{"formula": "ZrNi2Zn3", "sg": "P6/mmm", "case": "neutral Zr_Zn, 36-atom supercell", "xc": "r2SCAN", "near-Fermi-level density of states (DOS, window half-width ≈ 0.4 eV) [states/eV per atom]": 0.525}
{"formula": "Ti2V11", "sg": "R-3m", "case": "neutral v_V (6-fold site), 52-atom supercell", "xc": "HSEsol", "near-Fermi-level density of states (DOS, window half-width ≈ 0.4 eV) [states/eV per atom]": 0.888}
{"formula": "Sc3VRu4", "sg": "R-3m", "xc": "HSE12s", "near-Fermi-level density of states (DOS, window half-width ≈ 0.4 eV) [states/eV per atom]": 0.411}
{"formula": "Pd3CuGa2", "sg": "C2/c", "case": "Au_Cu, site fraction 1/4", "xc": "r2SCAN", "near-Fermi-level density of states (DOS, window half-width ≈ 0.4 eV) [states/eV per atom]": 0.249}
{"formula": "Ta4AlC3", "sg": "P6_3/mmc", "xc": "OFR2", "near-Fermi-level density of states (DOS, window half-width ≈ 0.4 eV) [states/eV per atom]": 0.320}
{"formula": "Ti2FeCoSb2", "sg": "I-42d", "xc": "PBEsol", "near-Fermi-level density of states (DOS, window half-width ≈ 0.4 eV) [states/eV per atom]": 0.983, "spin polarisation near the Fermi level [%]": -26.72, "highest spin moment of any atom [Bohr magnetons]": 0.816}
{"formula": "Sr4Mg3Al", "sg": "P4/mmm", "case": "neutral V_Sr (8-fold site), 32-atom supercell", "xc": "HSE06", "near-Fermi-level density of states (DOS, window half-width ≈ 0.4 eV) [states/eV per atom]": 0.694}
{"formula": "PuRh3", "sg": "Pm-3m", "xc": "r2SCAN", "near-Fermi-level density of states (DOS, window half-width ≈ 0.4 eV) [states/eV per atom]": 2.347}
{"formula": "Co2Al5", "sg": "P6_3/mmc", "xc": "r2SCAN+rVV10", "near-Fermi-level density of states (DOS, window half-width ≈ 0.4 eV) [states/eV per atom]": 0.255}
{"formula": "LaNiO3", "sg": "Imma", "case": "neutral Li_i, 40-atom supercell", "xc": "HSE06", "near-Fermi-level density of states (DOS, window half-width ≈ 0.4 eV) [states/eV per atom]": 0.074, "spin polarisation near the Fermi level [%]": 100, "cell spin magnetic moment [Bohr magnetons]": 9, "highest spin moment of any atom [Bohr magnetons]": 1.348}
{"formula": "Co3NiSe8", "sg": "C2/m", "xc": "LDA", "near-Fermi-level density of states (DOS, window half-width ≈ 0.4 eV) [states/eV per atom]": 0.690}
{"formula": "MnCoGe", "sg": "Pnma", "xc": "HSEsol", "near-Fermi-level density of states (DOS, window half-width ≈ 0.4 eV) [states/eV per atom]": 0.300, "spin polarisation near the Fermi level [%]": 4.09, "highest spin moment of any atom [Bohr magnetons]": 3.844, "expt.": "ordered moment 3.54 μB (for Mn, 1.2 K, neutron powder diffraction)"}
{"formula": "Ni9AlGe2", "sg": "P4/mmm", "case": "neutral Al vacancy, 48-atom cell", "xc": "PBEsol", "near-Fermi-level density of states (DOS, window half-width ≈ 0.4 eV) [states/eV per atom]": 0.940, "spin polarisation near the Fermi level [%]": -18.79, "cell spin magnetic moment [Bohr magnetons]": 6.045, "highest spin moment of any atom [Bohr magnetons]": 0.330}
{"formula": "In4Al2N3P3", "sg": "Cm", "xc": "r2SCAN+SOC", "near-Fermi-level density of states (DOS, window half-width ≈ 0.4 eV) [states/eV per atom]": 0.088}
{"formula": "ScFe2Pt9", "sg": "P4/mmm", "case": "Co_Pt (site 4 of 4), Co doping level: 11.1%", "xc": "BLYP", "remark": "not the ground state", "near-Fermi-level density of states (DOS, window half-width ≈ 0.4 eV) [states/eV per atom]": 0.846, "spin polarisation near the Fermi level [%]": -27.20, "cell spin magnetic moment [Bohr magnetons]": 10.14, "highest spin moment of any atom [Bohr magnetons]": 3.290}
{"formula": "Ti2Te", "sg": "I4/mmm", "xc": "HSE06", "near-Fermi-level density of states (DOS, window half-width ≈ 0.4 eV) [states/eV per atom]": 0.554}
{"formula": "TiGaF6", "sg": "R-3", "xc": "r2SCAN", "remark": "doubtful: the run may have ended in a false, metastable or unconverged electronic or spin state", "near-Fermi-level density of states (DOS, window half-width ≈ 0.4 eV) [states/eV per atom]": 0.355, "spin polarisation near the Fermi level [%]": 100}
{"formula": "La2Au3Ag", "sg": "Fmmm", "case": "Cd_Au (site 1 of 2), site fraction 1/18", "xc": "SG4", "near-Fermi-level density of states (DOS, window half-width ≈ 0.4 eV) [states/eV per atom]": 0.736}
{"formula": "B2 rhodium aluminide", "sg": "Pm-3m", "case": "Ti_Al, site fraction 1/16", "xc": "HSE06", "near-Fermi-level density of states (DOS, window half-width ≈ 0.4 eV) [states/eV per atom]": 0.262}
{"formula": "Ca2Pd3AuGa4", "sg": "P-4m2", "case": "neutral Pd_Ga (site 3 of 3), 30-atom supercell", "xc": "MS-B86bl", "near-Fermi-level density of states (DOS, window half-width ≈ 0.4 eV) [states/eV per atom]": 0.457}
{"formula": "MgCuSnS4", "sg": "Imma", "xc": "LDA", "near-Fermi-level density of states (DOS, window half-width ≈ 0.4 eV) [states/eV per atom]": 0.661}
{"formula": "TaRuP", "sg": "Pnma", "xc": "vdW-DF", "near-Fermi-level density of states (DOS, window half-width ≈ 0.4 eV) [states/eV per atom]": 0.348}
{"formula": "Cu9Al4", "sg": "P-43m", "case": "neutral V_Cu (site 4 of 6), 52-atom supercell", "xc": "vdW-DF3-opt1", "near-Fermi-level density of states (DOS, window half-width ≈ 0.4 eV) [states/eV per atom]": 0.209}
{"formula": "TaMnB4", "sg": "P6/mmm", "xc": "LDA", "near-Fermi-level density of states (DOS, window half-width ≈ 0.4 eV) [states/eV per atom]": 0.338, "highest spin moment of any atom [Bohr magnetons]": 2.108}
{"formula": "CsAgCl3", "sg": "I4/mmm", "xc": "r2SCAN+SOC", "remark": "doubtful", "near-Fermi-level density of states (DOS, window half-width ≈ 0.4 eV) [states/eV per atom]": 0.229}
{"formula": "Ta2WMoN4", "sg": "P2/m", "case": "neutral Mo vacancy, 32-atom cell", "xc": "LDA", "near-Fermi-level density of states (DOS, window half-width ≈ 0.4 eV) [states/eV per atom]": 0.334}
{"formula": "MoW4Al", "sg": "C2/m", "xc": "PBEsol", "near-Fermi-level density of states (DOS, window half-width ≈ 0.4 eV) [states/eV per atom]": 0.576, "Hill shear modulus [GPa]": 120.0, "VRH Young's modulus [GPa]": 312.7, "ω_max(Γ) of the simulation cell [1/cm]": 326.2, "Mo5Al–W5Al mixing energy (C2/m endmembers as reference) [meV atom⁻¹]": 20.50, "Hill-averaged Poisson ratio": 0.303}
{"formula": "Y6Al2O", "sg": "Fm-3m", "case": "Ge_Al, Ge doping level: 25%", "xc": "HSE06", "near-Fermi-level density of states (DOS, window half-width ≈ 0.4 eV) [states/eV per atom]": 0.788}
{"formula": "CaLaGeSn", "sg": "C2", "xc": "HSE03", "near-Fermi-level density of states (DOS, window half-width ≈ 0.4 eV) [states/eV per atom]": 0.514}
{"formula": "Ba2AgGa4Ge3", "sg": "P-4m2", "case": "neutral Ba vacancy, 30-atom cell", "xc": "optB88-vdW", "near-Fermi-level density of states (DOS, window half-width ≈ 0.4 eV) [states/eV per atom]": 0.355}
{"formula": "alpha-diplatinum silicide", "xc": "SOGGA11", "remark": "doubtful", "near-Fermi-level density of states (DOS, window half-width ≈ 0.4 eV) [states/eV per atom]": 0.270}
{"formula": "Nb3N", "sg": "Pnma", "xc": "r2SCAN", "near-Fermi-level density of states (DOS, window half-width ≈ 0.4 eV) [states/eV per atom]": 0.475}